First-principles data

1. Ga₄Cu₃PdBa₂ (#115): DFT-PBEsol density of states within about 0.2 eV of the Fermi level 0.566 states/eV per atom, shear modulus (Hill average) 14.59 GPa, Young's modulus (Hill average) 40.51 GPa, elastic constant C11 109.6 GPa, elastic constant C12 27.95 GPa, elastic constant C13 49.32 GPa
2. AlKSe₂ (#140): DFT (r2SCAN) onset of strong absorption (10 per μm) 4.372 eV, reflectance at 589 nm 15.43 %, refractive index at 589 nm 2.294, extinction coefficient at 589 nm 0.000, refractive index at 193 nm 2.681, extinction coefficient at 193 nm 1.959
3. KMg3CdP3 (Pmm2): DFT-PBEsol theoretical band gap 1.03 eV
4. SeO₂ (#26), biaxially strained by +1% in the (010) plane: GAM onset of strong absorption (10 per μm) 4.207 eV, reflectance at 589 nm 13.38 %, refractive index at 589 nm 2.154, extinction coefficient at 589 nm 0.000, refractive index at 193 nm 1.814, extinction coefficient at 193 nm 1.273; vs lab value: unstrained SeO2 (P42/mbc): refractive index 1.76 (at 589 nm)
5. W₃Si₂ (#127), biaxially strained by +2% in the (001) plane: hybrid DFT (HSE06) theoretical band gap 0.00 eV
6. Ga₂CuTi₆ (#189): MACE-MPA-0 (machine-learned potential) formation energy -0.24 eV per atom
7. CuAu₃ (#139): MACE-MPA-0 (machine-learned potential) volume 16.7 Å³ per atom; vs lab value: CuAu3 (Pm-3m): volume 15.76 Å³/atom (diffraction)
8. VTaSi₃C₅ (#156): PET-OMat-S (machine-learned potential) (remark: without LO-TO splitting) highest zone-center phonon 813 cm⁻¹
9. Ta₂TiNb₂C₅ (#160), pressurized to 4 GPa: DFT (r2SCAN) density of states within about 0.2 eV of the Fermi level 0.293 states/eV per atom
10. AlGa₆Sb₃As₄ (#44): vdW-DF2 volume 28.7 Å³ per atom
11. AlLuZnSe₄ (#82): hybrid DFT (HSE06) volume 27.9 Å³ per atom
12. KClF₆ (#166): HSE06+BSE binding energy of the lowest direct exciton 2.781 eV, energy of the lowest bright exciton 2.525 eV
13. Cd₂CaP₂ (#164): DFT-PBEsol theoretical smallest direct gap 0.889 eV; vs lab value: band gap 1.58 eV (powder, photoluminescence)
14. GeSbTe3 (R3m), +4.5% biaxial strain in the (0001) plane: rev-vdW-DF2 volume 30.3 Å³ per atom
15. Ga₂Co₃Ni₃ (#47): MACE-MPA-0 (machine-learned potential) shear modulus (Hill average) 67.92 GPa, Young's modulus (Hill average) 178.8 GPa, Poisson's ratio (Hill average) 0.316, longitudinal speed of sound in a polycrystal 5.355 km/s, transverse speed of sound in a polycrystal 2.776 km/s, elastic Debye temperature 408.7 K
16. Ta (#229), biaxially strained by +0.5% in the (111) plane: DFT (LDA) volume 17.3 Å³ per atom; vs lab value: unstrained Ta (Im-3m): volume 18.06 Å³/atom (diffraction)
17. MoZrHfS₆ (#163): rev-vdW-DF2 (remark: doubtful: the cells may be in different spin or electronic states, so their differences needn't come from the stated change) magnetic moment 0.17 μB per atom
18. Ni₆Co₂FeMn₃ (#25), biaxially strained by -2% in the (001) plane: HISS theoretical band gap 0.00 eV
19. PtHf₃S₄Te₄ (#160), lattice fixed to that of Re₃PtS₄Te₄: DFT-PBEsol density of states within about 0.4 eV of the Fermi level 0.318 states/eV per atom
20. Pb3S2Te (C2/m), Immm order: LAK (remark: doubtful: it includes the strain energy of another functional's geometry) energy relative to the C2/c order 5.413 meV/atom
21. Ag2CdSnSe3Te (Amm2): PET-OMat-S (machine-learned potential) formation energy -0.29 eV per atom
22. SnMg7S6Se2 (P3m1): r2SCAN+rVV10 theoretical smallest direct gap 1.600 eV
23. Al₄N₃P (#8): DFT (r2SCAN) density 2.990 g/cm³, mean distance to the nearest neighbour 1.956 Å, lattice constant a 12.06 Å, lattice constant b 3.290 Å, lattice constant c 5.699 Å, β of the conventional cell 117.3 °
24. La2Pd2Au3 (C2/m), -1.5% biaxial strain in the (010) plane: DFT-PBEsol volume 20.6 Å³ per atom